DFT results

We ran MACE-MPA-0 (machine-learned potential) on PtSrO3 in P6_322 and found that its second-order elastic constant C44 is 38.84 GPa, its ν_VRH is 0.307, its longitudinal sound velocity vl (polycrystalline) is 4.381 km s⁻¹, its S-wave velocity of the polycrystalline material is 2.310 km s⁻¹ and its Debye temperature from elastic wave velocities is 306.6 K.

We ran DFT (PBEsol) on Zn6HgS7 in R3m and found that its electron effective mass m* is 0.15 m0.

When MnGeO2 in Cmc2_1 is calculated with HSE06 hybrid DFT, the calculated energy band gap is 2.50 eV.

When Cu2GeSe3 in Cm is calculated with DFT (PBEsol), the average volume per atom is 21.4 A^3/atom. In experiments on Cu2GeSe3 (Cc), the volume is 21.48 Å³/atom (293 K, diffraction).

When CuNiLaNaAs2 in P-6m2 ((0001) in-plane biaxial strain of -1.6%) is calculated with r2SCAN meta-GGA, the lattice parameter a is 4.030 Å, the unit cell dimension c is 17.01 Å, the mass density is 6.024 g cm⁻³, the mean nearest-neighbour distance is 2.575 Å, the shortest center-to-vertex distance in the La coordination polyhedron is 3.036 Å and the longest La bond length in the first coordination shell is 3.261 Å.

When CuCoO4 in I4_1md (lattice parameters set to IrCuO4 values) is calculated with DFT (PBEsol), the D(E) averaged from about 0.4 eV below to about 0.4 eV above EF is 0.744 states/eV per atom, the spin polarisation in the vicinity of the Fermi level is -33.72 %, the Hill shear modulus is 48.65 GPa, the Hill Young's modulus EH is 123.3 GPa, the second-order elastic constant C11 is 208.5 GPa and the second-order elastic constant C12 is -2.07 GPa.

We ran PET-OMat-S (machine-learned potential) on WZnPb2O6 in Fm-3m and found that its longitudinal sound velocity vl (polycrystalline) is 4.499 km s⁻¹, its S-wave velocity of the polycrystalline material is 2.083 km s⁻¹ and its Debye temperature from elastic wave velocities is 294.4 K.

When Cs2LiRhF6 in P-3m1 is calculated with DFT (PBEsol), the Hill shear modulus is 9.78 GPa, the Hill Young's modulus EH is 26.14 GPa, the second-order elastic constant C11 is 45.80 GPa, the second-order elastic constant C12 is 20.03 GPa and the second-order elastic constant C13 is 10.76 GPa.

We ran B1WC on SeO2 in Pmc21 (at 1 GPa) and found that its calculated energy band gap is 5.09 eV.

We ran MACE-MPA-0 (machine-learned potential) on TaIr3 in R-3m (remark: without LO-TO splitting) and found that its ω_max(Γ) is 191 cm-1.

We ran SOGGA on MgCu7S5Se3 in P3m1 (+1.5% biaxial strain in the (0001) plane) and found that its average volume per atom is 18.5 A^3/atom.

We ran DFT (PBEsol) on rock-salt ZnTe in Fm-3m and found that its average volume per atom is 22.6 A^3/atom. As measured, ZnTe (F-43m) has a volume of 28.22 Å³/atom (diffraction).

We ran DFT (PBEsol) on Mg3Ni6V2Ta in Cmmm and found that its lowest optical-branch frequency at the BZ center (negative for an imaginary mode) is 115.9 cm-1.

When 4H-Ge in P63/mmc (+3% uniaxial strain along [0001]) is calculated with DFT (PBEsol), the total energy per atom referenced to zero strain is 8.618 meV/atom and the uniaxial tensile stress (negative in compression) is 4.009 GPa.

We ran HSE06+D3 on C5H4N2O3Se2 in P-1 (lattice parameters set to C5H4N2O3S2 values) and found that its mean nearest-neighbour distance is 1.247 Å and its ⟨dNN⟩ (Se site, 2-fold coordination) is 1.883 Å.

We ran r2SCAN meta-GGA on CsCl-type GaCo and found that its lattice parameter a is 2.844 Å, its mass density is 9.286 g cm⁻³, its mean nearest-neighbour distance is 2.463 Å, its shortest center-to-vertex distance in the Ga coordination polyhedron is 2.463 Å and its longest Ga bond length in the first coordination shell is 2.463 Å. In experiments on GaCo (Pm-3m), a = 2.86 Å (B2).